DFT results

According to DFT-HSE06, I substituting for Se (next to 3 Cr and 1 Mn) in Mn2Cr3AlSe8 (R-3m) (1 in 16) has a calculated largest gap near E_F of 0.779 eV, a calculated HOMO-LUMO gap of 0.000 eV, a total magnetization of the cell of 39 μB and a maximum site-projected spin moment of 4.471 μB.
According to DD-PBE0, a neutral calcium vacancy (V_Ca) in orthorhombic TiCa2O4 (Fddd) (28-site supercell) (remark: doubtful: the run may have ended in a false, metastable or unconverged electronic or spin state) has a calculated largest gap near E_F of 4.266 eV, a calculated HOMO-LUMO gap of 0.000 eV and a maximum site-projected spin moment of 0.456 μB.
According to DFT-HSE06, a neutral potassium self-interstitial (K_i) in hexagonal CuKTe (P-6m2) (24-site supercell) has a calculated largest gap near E_F of 1.099 eV and a calculated HOMO-LUMO gap of 0.000 eV.
According to LC-ωPBE, a neutral nitrogen vacancy (V_N) (next to 4 Ga) in tetragonal Al3Ga2N5 (I-4m2) (50-site supercell) (remark: doubtful) has a calculated largest gap near E_F of 5.880 eV. In the lab, Al0.6Ga0.4N (alloy, wurtzite, P63mc) shows a band gap of 4.72 eV (film, 295 K, optical transmission).
At the DFT-HSE06 level, yttrium at the scandium position (Y_Sc) in monoclinic InScGe2O7 (C2) (1/4 substitution) shows a calculated largest gap near E_F of 4.798 eV and a calculated HOMO-LUMO gap of 4.798 eV.
At the CAM-B3LYP level, Re substituting for Si in zinc-blende SiGe (F-43m) (1 in 27) (remark: doubtful) shows a calculated largest gap near E_F of 3.524 eV and a calculated HOMO-LUMO gap of 3.524 eV. When Si0.5Ge0.5 (alloy, amorphous) is measured, the optical gap is 1.43 eV (film, hydrogenated a-Si,Ge:H, about 50 at.% Ge, magnetron sputtered, Tauc plot).
At the DFT-HSE06 level, fluorine at the chlorine position (F_Cl) in a sheet of ZrSe2Cl2 (8.33% F substitution) shows a calculated largest gap near E_F of 2.348 eV and a calculated HOMO-LUMO gap of 2.348 eV.
At the DD-RSH-CAM level, InCrGaF6 (C2) shows a calculated largest gap near E_F of 6.433 eV, a calculated HOMO-LUMO gap of 6.433 eV and a maximum site-projected spin moment of 3.439 μB.
At the r2SCAN+SOC level, Sb substituting for Te (site 3 of 4) in BeZn7Te8 (Amm2) (12.5% Sb) shows a calculated largest gap near E_F of 1.484 eV and a calculated HOMO-LUMO gap of 0.000 eV.
At the HSE06+D3(BJ) level, N substituting for O in TeOF2 (Pca21) (12.5% N) (remark: doubtful) shows a calculated largest gap near E_F of 2.387 eV.
At the r2SCAN+rVV10 level, a neutral thallium vacancy (V_Tl) in tetragonal TlLi2I3 (P-4m2) (48-site supercell) shows a calculated largest gap near E_F of 3.267 eV and a calculated HOMO-LUMO gap of 0.000 eV.
At the HSE06+D3(BJ) level, a neutral sulfur self-interstitial (S_i) in rhombohedral MoWSSe3 (R3m) (24-site supercell) (remark: doubtful: the cell, or its vacuum, may be too small for this result) shows a calculated largest gap near E_F of 0.391 eV and a calculated HOMO-LUMO gap of 0.391 eV.
At the DFT-HSE06 level, palladium at the zinc position (Pd_Zn) in stannite CZGS (I-42m) (1/5 substitution) shows a calculated largest gap near E_F of 0.905 eV and a calculated HOMO-LUMO gap of 0.353 eV. Experimentally, undoped Cu2ZnGeS4 (stannite, I-42m) has a band gap of 2.25 eV (300 K, direct).
At the DFT-HSE06 level, orthorhombic yttrium monoaluminate (Pnma) shows a calculated largest gap near E_F of 7.375 eV and a calculated HOMO-LUMO gap of 7.375 eV.
At the DFT-r2SCAN level, antimony at the magnesium position (Sb_Mg) in tetragonal HgCdMg2Se4 (I-42m) (25% Sb substitution) (remark: doubtful: the cells may differ in a second way, such as a distortion that only some of them made, so their differences needn't come from the stated change) shows a calculated largest gap near E_F of 0.438 eV.
According to DD-r2SCANH, tetragonal AgRbI2 (I-4m2) has a calculated largest gap near E_F of 4.464 eV and a calculated HOMO-LUMO gap of 4.464 eV.
At the DFT-HSE06 level, monoclinic AlInTe3 (Cc) shows a calculated largest gap near E_F of 1.613 eV and a calculated HOMO-LUMO gap of 1.613 eV.
At the M08-HX level, S substituting for Cl (site 1 of 2) in FrAuCl3 (I4/mmm) (1 in 24) (remark: doubtful) shows a calculated largest gap near E_F of 4.251 eV and a calculated HOMO-LUMO gap of 4.251 eV.
At the DFT-HSE06 level, La2Hf3O9 (I23) shows a calculated largest gap near E_F of 4.423 eV and a calculated HOMO-LUMO gap of 4.423 eV.
At the DFT-HSE06 level, copper at the manganese position (Cu_Mn) in hexagonal MnRbI3 (P63/mmc) (1/6 substitution) shows a calculated largest gap near E_F of 2.825 eV, a total magnetization of the cell of 4 μB and a maximum site-projected spin moment of 4.523 μB.
At the HISS level, germanium at the tantalum position (Ge_Ta) (site 1 of 2) in triclinic bismuth orthotantalate (P-1) (1/4 substitution) shows a calculated largest gap near E_F of 3.437 eV, a calculated HOMO-LUMO gap of 1.287 eV, a total magnetization of the cell of 1 μB and a maximum site-projected spin moment of 0.314 μB. When undoped BiTaO4 (P-1) is measured, the band gap is 2.77 eV (powder, UV-visible diffuse reflectance).
According to DFT-r2SCAN, bromine at the selenium position (Br_Se) (site 2 of 6) in monoclinic BiAs3Se6 (P21/m) (1/24 substitution) has a calculated largest gap near E_F of 0.550 eV and a calculated HOMO-LUMO gap of 0.000 eV.
At the DFT-HSE06 level, a neutral He interstitial in Li9NS3 (Pm-3m) (52-atom cell) shows a calculated largest gap near E_F of 3.483 eV and a calculated HOMO-LUMO gap of 3.483 eV.
According to DFT-HSE06, rhodium at the copper position (Rh_Cu) in delafossite CuYO2 (R-3m) (14.3% Rh substitution) has a calculated largest gap near E_F of 2.138 eV, a calculated HOMO-LUMO gap of 2.138 eV and a total magnetization of the cell of 2 μB. As measured, undoped CuYO2 (phase not stated) has an optical gap of 3.5 eV.